{"compound": "Zn7SeTe6", "space_group": "R3m", "system": "neutral Se-on-Te antisite (site 5 of 6), 42-atom cell", "method": "DFT-HSE06", "computed widest gap near the Fermi level [eV]": 1.742, "computed gap between filled and empty levels [eV]": 1.742}
{"compound": "Cd5S2Se3", "space_group": "Cm, No. 8", "method": "PBE0", "computed widest gap near the Fermi level [eV]": 2.241, "computed gap between filled and empty levels [eV]": 2.241}
{"compound": "BaCaC2O6", "space_group": "P21/m", "method": "DFT-HSE06", "computed widest gap near the Fermi level [eV]": 6.720, "computed gap between filled and empty levels [eV]": 6.720}
{"compound": "AlIn3O6", "space_group": "R-3, No. 148", "method": "DD-r²SCANH", "computed widest gap near the Fermi level [eV]": 4.198, "computed gap between filled and empty levels [eV]": 4.198}
{"compound": "Ba2CdSb2", "space_group": "Ibam, No. 72", "system": "point defect Li_Cd, 10% Li", "method": "DFT-HSE06", "computed widest gap near the Fermi level [eV]": 0.787, "computed gap between filled and empty levels [eV]": 0.000}
{"compound": "Br6CaPb2", "system": "neutral point defect Vac_Pb in a sheet, 27-atom cell", "method": "DFT-r2SCAN", "computed widest gap near the Fermi level [eV]": 3.092, "computed gap between filled and empty levels [eV]": 0.490}
{"compound": "alpha-MoNiO4", "space_group": "C2/m, No. 12", "system": "point defect Ta_Ni (site 1 of 2), 1 in 4", "lab value": "undoped MoNiO4 (C2/m): band gap 2.2 eV", "method": "OFR2", "remark": "doubtful: the moment doesn't fit the electron count, so bands are partly filled on this k-mesh", "computed widest gap near the Fermi level [eV]": 0.819, "computed gap between filled and empty levels [eV]": 0.000}
{"compound": "AlLuMgO4", "space_group": "R3m, No. 160", "system": "neutral point defect Vac_O (next to 1 Al), 28-atom cell", "method": "HISS", "remark": "doubtful", "computed widest gap near the Fermi level [eV]": 3.251}
{"compound": "Zr2Sn3S10", "space_group": "P-3m1", "system": "Bi substituting for Sn (site 2 of 2), 1 in 9", "method": "r²SCAN+D3(BJ)", "computed widest gap near the Fermi level [eV]": 0.670, "computed gap between filled and empty levels [eV]": 0.000}
{"compound": "beta-HgS", "lab value": "HgS (F-43m): optical gap 0.54 eV (film, absorption edge from transmission and reflection)", "method": "r²SCANh", "computed widest gap near the Fermi level [eV]": 0.321, "computed gap between filled and empty levels [eV]": 0.321}
{"compound": "STeZn2", "space_group": "Cm, No. 8", "system": "neutral point defect Vac_S (site 1 of 3), 36-atom cell", "lab value": "undoped ZnS0.5Te0.5 (alloy): band gap 2.36 eV", "method": "DFT-HSE06", "computed widest gap near the Fermi level [eV]": 1.008, "computed gap between filled and empty levels [eV]": 1.008}
{"compound": "AlGaIn2Sb4", "space_group": "P-4m2, No. 115", "system": "point defect Zn_Ga, 1 in 4", "method": "r²SCAN+D4", "computed widest gap near the Fermi level [eV]": 0.461, "computed gap between filled and empty levels [eV]": 0.000}
{"compound": "Al3CrO8Zn2", "space_group": "R-3m, No. 166", "method": "r²SCAN+rVV10", "computed widest gap near the Fermi level [eV]": 3.216, "computed gap between filled and empty levels [eV]": 3.216}
{"compound": "AlCoLiTa", "space_group": "F-43m, No. 216", "system": "neutral point defect Al_Ta, 32-atom cell", "method": "DFT (LDA)", "computed widest gap near the Fermi level [eV]": 1.024, "computed gap between filled and empty levels [eV]": 0.000}
{"compound": "YSc6InN8", "space_group": "P4/mmm", "method": "DFT-HSE06", "computed widest gap near the Fermi level [eV]": 1.249, "computed gap between filled and empty levels [eV]": 1.249}
{"compound": "F6InNaTi", "space_group": "P312, No. 149", "method": "DFT-HSE06", "computed widest gap near the Fermi level [eV]": 3.541, "computed gap between filled and empty levels [eV]": 3.541}
{"compound": "M'-LuTaO4", "space_group": "P2/c", "system": "In substituting for Lu, 1 in 4", "method": "optPBE-vdW", "computed widest gap near the Fermi level [eV]": 3.754, "computed gap between filled and empty levels [eV]": 3.754}
{"compound": "Ca3Ga2O6", "space_group": "I4/mmm, No. 139", "method": "B3LYP", "computed widest gap near the Fermi level [eV]": 3.451, "computed gap between filled and empty levels [eV]": 3.451}
{"compound": "Cd2HgSe3", "space_group": "Cm, No. 8", "system": "neutral point defect Cu_i, 30-atom cell", "method": "DFT-HSE06", "computed widest gap near the Fermi level [eV]": 0.703, "computed gap between filled and empty levels [eV]": 0.000}
{"compound": "CdO3Sr2", "space_group": "Imm2, No. 44", "method": "PBEsol0", "computed widest gap near the Fermi level [eV]": 3.524, "computed gap between filled and empty levels [eV]": 3.524}
{"compound": "BiLaO3", "space_group": "R-3, No. 148", "method": "HSE12", "computed widest gap near the Fermi level [eV]": 4.385, "computed gap between filled and empty levels [eV]": 4.385}
{"compound": "Cd2Mg2STe3", "space_group": "P1, No. 1", "method": "LC-ωPBE", "computed widest gap near the Fermi level [eV]": 6.761, "computed gap between filled and empty levels [eV]": 6.761}
{"compound": "Al4In3N7", "space_group": "Imm2, No. 44", "method": "GW (G0W0 from r²SCAN)", "computed widest gap near the Fermi level [eV]": 1.900, "computed gap between filled and empty levels [eV]": 1.900}
{"compound": "stannite Cu2HgSiTe4", "space_group": "I-42m", "method": "evGW0@r²SCAN", "computed widest gap near the Fermi level [eV]": 0.412, "computed gap between filled and empty levels [eV]": 0.412}
{"compound": "beta-B4FeO7", "system": "point defect Al_B (site 2 of 2), 1 in 16", "method": "r²SCANh", "remark": "doubtful", "computed widest gap near the Fermi level [eV]": 2.600}
{"compound": "Bi2O4Sr", "space_group": "C2/m, No. 12", "system": "point defect Br_O (site 3 of 4), 1 in 16", "method": "r²SCAN+D3(BJ)-ATM", "computed widest gap near the Fermi level [eV]": 2.618, "computed gap between filled and empty levels [eV]": 0.000}
{"compound": "IO2", "space_group": "P2_1/c, No. 14", "method": "HISS", "computed widest gap near the Fermi level [eV]": 3.142, "computed gap between filled and empty levels [eV]": 3.142}
{"compound": "F5NiSc", "space_group": "C2/c, No. 15", "method": "r²SCAN-L", "remark": "not the ground state", "computed widest gap near the Fermi level [eV]": 2.431, "computed gap between filled and empty levels [eV]": 2.431}
{"compound": "double perovskite GaO6Sr2Ta", "space_group": "Fm-3m, No. 225", "system": "neutral point defect Vac_O, 40-atom cell", "method": "DFT-HSE06", "computed widest gap near the Fermi level [eV]": 3.467, "computed gap between filled and empty levels [eV]": 3.467}
{"compound": "BaGe7P12", "space_group": "R-3, No. 148", "system": "point defect Pb_P (site 1 of 2), 1 in 24", "lab value": "undoped BaGe7P12 (R-3): band gap 1.6 eV (powder, diffuse reflectance)", "method": "DFT-HSE06", "computed widest gap near the Fermi level [eV]": 1.272, "computed gap between filled and empty levels [eV]": 0.000}
{"compound": "Mg2O8Sn5Zn", "space_group": "Pmm2, No. 25", "system": "point defect In_Mg (site 2 of 2), 1 in 4", "method": "B3PW91", "computed widest gap near the Fermi level [eV]": 1.404, "computed gap between filled and empty levels [eV]": 0.000}
{"compound": "CaHI", "system": "point defect Sr_Ca in a sheet, 25% Sr", "method": "HSE12", "computed widest gap near the Fermi level [eV]": 5.091, "computed gap between filled and empty levels [eV]": 5.091}